DFT results

Within r²SCAN+D3(BJ), Ruddlesden-Popper K3Zn2F7 (+0.8% biaxial strain in the (100) plane) is found to have a mean electronic dielectric constant ε∞ of 2.158 and a polarization-averaged long-wavelength refractive index of 1.469. trigonal K3 Lu1 O8 Ta2 (P-3m1) was studied in SevenNet-0 (machine-learned potential), where its lowest zone-center optical phonon frequency (negative if imaginary) equals -48.98 1/cm. Within HISS, tetragonal Ba3 Cu2 O5 S2 Sc2 (I4/mmm) is found to have a theoretical minimum direct energy gap of 3.537 eV. When Ba3 Cu2 O5 S2 Sc2 (I4/mmm) is measured, the band gap is 3.27 eV (powder, diffuse reflectance). Within DFT-HSE06, SrAgSi3 (I4mm) is found to have an electronic DOS in a window of about ±0.2 eV centered on the Fermi energy of 0.182 states/eV per atom. Within SevenNet-0 (machine-learned potential), tetragonal Ir2 Rh1 Sc1 (P4/mmm) is found to have a mean atomic volume of 15.3 A^3/atom. Within r²SCAN+SOC, orthorhombic Ga1 Hf1 Mg1 Zn1 (Pmmm) (+1.5% biaxial strain in the (010) plane) is found to have an electronic DOS in a window of about ±0.2 eV centered on the Fermi energy of 0.309 states/eV per atom, an average Fermi velocity of 6.538 10⁵ m/s, a strain energy per atom of 4.342 meV/atom and an average in-plane stress (σxx + σyy)/2 (tensile > 0) of 2.614 GPa. Within r²SCAN+D3(BJ), 2H-NbS2 (P63/mmc) (+3% uniaxial strain along [11-20], other dimensions held) is found to have an electronic DOS in a window of about ±0.2 eV centered on the Fermi energy of 0.940 states/eV per atom, a strain energy per atom of 9.895 meV/atom and a uniaxial stress (+ tensile, − compressive) of 5.173 GPa. K4CuP2S8 (P-1) was studied in DFT-HSE06, where its mean atomic volume equals 27.3 A^3/atom.